DFT results

formula & space group & case & method & remark & result & experimental value \\
\hline
YHF & No. 216 & - & rSCAN & - & density of states within about 0.2 eV of the Fermi energy 0.398 states/eV per atom; average vF 4.502 10⁵ m/s & - \\
TaOTe & No. 31 & - & PBE & - & density of states within about 0.2 eV of the Fermi energy 0.608 states/eV per atom & - \\
LaNi4Au & No. 187 & same cell size and shape as LaNi4Cu & r2SCAN & - & density of states within about 0.2 eV of the Fermi energy 0.719 states/eV per atom; spin polarization around the Fermi energy -55.47 %; largest atomic spin magnetic moment 0.326 μB & - \\
VCr3C4 & Pmmm & - & PBEsol & - & density of states within about 0.2 eV of the Fermi energy 0.937 states/eV per atom; spin polarization around the Fermi energy 33.95 %; largest atomic spin magnetic moment 1.034 μB & - \\
TaRu2Al & No. 123 & sheared by +2.25% between the [100] and [001] axes & PBE & - & density of states within about 0.2 eV of the Fermi energy 0.237 states/eV per atom; average vF 4.572 10⁵ m/s & - \\
TiWAl6 & P4/mmm & - & r2SCAN & - & density of states within about 0.2 eV of the Fermi energy 0.256 states/eV per atom; Hill-averaged shear modulus GH 106.2 GPa; Young's modulus (Voigt–Reuss–Hill average) 253.2 GPa; elastic stiffness constant C11 239.6 GPa; elastic stiffness constant C12 118.0 GPa; elastic stiffness constant C13 57.46 GPa & - \\
HfSnSe4 & - & freestanding sheet, same cell size and shape as TiSnSe4 & PBE & - & density of states within about 0.2 eV of the Fermi energy 0.175 states/eV per atom & - \\
InGaNSb & P3m1 & +1% biaxial strain in the (0001) plane & PBEsol & - & density of states within about 0.2 eV of the Fermi energy 0.201 states/eV per atom; strain-induced change in total energy 1.638 meV per atom; avg. in-plane stress (+ = tension) 1.317 GPa & - \\
SrCuO2 & No. 123 & same cell size and shape as CaCuO2 & PBE & - & density of states within about 0.2 eV of the Fermi energy 0.179 states/eV per atom; average vF 6.667 10⁵ m/s & - \\
ordered Zr0.5Hf0.5Se2 & No. 123 & same cell size and shape as ZrVSe4 & PBEsol & doubtful & density of states within about 0.2 eV of the Fermi energy 0.380 states/eV per atom & - \\
BC2O & Pmm2 & on the lattice of BC2N & PBE & - & density of states within about 0.2 eV of the Fermi energy 0.200 states/eV per atom; average vF 5.943 10⁵ m/s & - \\
S & No. 12 & - & r2SCAN & - & density of states within about 0.2 eV of the Fermi energy 0.168 states/eV per atom; average vF 6.195 10⁵ m/s & - \\
CoPtAl2 & No. 225 & - & r2SCAN & - & density of states within about 0.2 eV of the Fermi energy 0.192 states/eV per atom; average vF 9.873 10⁵ m/s; spin polarization around the Fermi energy 40.49 %; Hill-averaged shear modulus GH 92.17 GPa; Young's modulus (Voigt–Reuss–Hill average) 236.9 GPa; elastic stiffness constant C11 266.1 GPa & - \\
YPdTlO4 & I4mm & - & PBE & doubtful & density of states within about 0.2 eV of the Fermi energy 0.104 states/eV per atom & - \\
Sn5Si3 & P3m1 & at 2 GPa & LDA+SOC & - & density of states within about 0.2 eV of the Fermi energy 0.192 states/eV per atom & - \\
HfMoPb2S4 & No. 187 & +1.5% axial strain in the [1-100] direction & optB88-vdW & - & density of states within about 0.2 eV of the Fermi energy 0.624 states/eV per atom; strain-induced change in total energy 1.766 meV per atom; uniaxial stress (tension positive) 1.524 GPa & - \\
Cd3Se2Te & P-3m1 & - & PBE & - & density of states within about 0.2 eV of the Fermi energy 0.235 states/eV per atom & - \\
CdSnSSe & No. 123 & external pressure of 4 GPa & LDA & - & density of states within about 0.2 eV of the Fermi energy 0.177 states/eV per atom; average vF 7.850 10⁵ m/s & - \\
TaMoSe4 & - & freestanding sheet & LDA & - & density of states within about 0.2 eV of the Fermi energy 0.623 states/eV per atom & - \\
ordered Al0.5Ga0.5As & No. 123 & - & r2SCAN & - & density of states within about 0.2 eV of the Fermi energy 0.485 states/eV per atom; average vF 6.773 10⁵ m/s; Hill-averaged shear modulus GH 26.72 GPa; Young's modulus (Voigt–Reuss–Hill average) 72.67 GPa; elastic stiffness constant C11 126.9 GPa; elastic stiffness constant C12 83.45 GPa & - \\
ordered W0.5Mo0.5Ni & No. 25 & biaxial ε∥ = -0.8%, (100) plane & LAK & - & density of states within about 0.2 eV of the Fermi energy 0.759 states/eV per atom; strain-induced change in total energy 1.815 meV per atom; avg. in-plane stress (+ = tension) -3.389 GPa & - \\
Pb2CoZnS4 & No. 123 & - & PBEsol & - & density of states within about 0.2 eV of the Fermi energy 0.564 states/eV per atom; spin polarization around the Fermi energy -73.09 % & - \\
L12-ordered Fe3Pt & - & - & WC & - & density of states within about 0.2 eV of the Fermi energy 1.197 states/eV per atom; spin polarization around the Fermi energy -28.11 %; largest atomic spin magnetic moment 2.536 μB & ordered moment = 2.7 μB (for Fe) \\
Ta2TiC3 & P-3m1 & - & PW91 & - & density of states within about 0.2 eV of the Fermi energy 0.314 states/eV per atom & - \\
Ti4MoN5 & No. 166 & - & PBEsol & doubtful & density of states within about 0.2 eV of the Fermi energy 0.409 states/eV per atom & - \\
CaAg4PSb & No. 160 & - & PBE & - & density of states within about 0.2 eV of the Fermi energy 0.145 states/eV per atom & - \\
SrCaAl2O6 & P4/mmm & on the lattice of SrCaFe2O6 & PBE & - & density of states within about 0.2 eV of the Fermi energy 0.650 states/eV per atom & - \\
Ag3Li3Ga2 & No. 187 & same cell size and shape as Ag3Cu3Ga2 & rev-vdW-DF2 & - & density of states within about 0.2 eV of the Fermi energy 0.325 states/eV per atom & - \\
CrSi2 & I4/mmm & - & PBE & doubtful & density of states within about 0.2 eV of the Fermi energy 0.103 states/eV per atom & - \\
Ge & No. 221 & external pressure of 10 GPa & PBEsol & - & density of states within about 0.2 eV of the Fermi energy 0.418 states/eV per atom; average vF 14.95 10⁵ m/s; Hill-averaged shear modulus GH 30.78 GPa; Young's modulus (Voigt–Reuss–Hill average) 85.33 GPa; elastic stiffness constant C11 264.3 GPa; elastic stiffness constant C12 55.68 GPa & Ge (Fd-3m) at ambient pressure: shear modulus = 53 GPa, Young's modulus = 130.3 GPa (298 K, quasi-isotropic) \\
VFe2Co & P4/mmm & - & LDA & doubtful & density of states within about 0.2 eV of the Fermi energy 1.060 states/eV per atom; average vF 2.052 10⁵ m/s; spin polarization around the Fermi energy -66.59 %; largest atomic spin magnetic moment 1.659 μB & - \\
rhombohedral Sb & R-3m & +1.2% biaxial strain in the (0001) plane & LDA & doubtful: the k-mesh, or the interpolation on it, may be too coarse & density of states within about 0.2 eV of the Fermi energy 0.079 states/eV per atom & - \\